First-principles data

Formula & Space group & Theory & Rate of change of the top mode's frequency with pressure [cm-1/GPa] & Mode Grüneisen parameter of the highest-frequency phonon & Lowest mode gamma of vibrations at 50 cm-1 or higher & Bulk modulus B [GPa] & experiment \\
\hline
Mn(H2PO4)2·2H2O & P21/c & r2SCAN+U+rVV10 & -38.1 & -0.48 & -1.16 & 43 & - \\
Y2Hf2O7 pyrochlore & - & r2SCAN & 4.4 & 1.01 & 0.9 & 182 & - \\
Cd4ZnTe5 & R3m & r2SCAN+rVV10 & 5.1 & 1.20 & 0.8 & 44 & - \\
alpha-As2Te3 & - & r2SCAN+rVV10 & -1.4 & -0.17 & -0.2 & 24 & bulk modulus = 24 GPa (powder, high-pressure X-ray diffraction) \\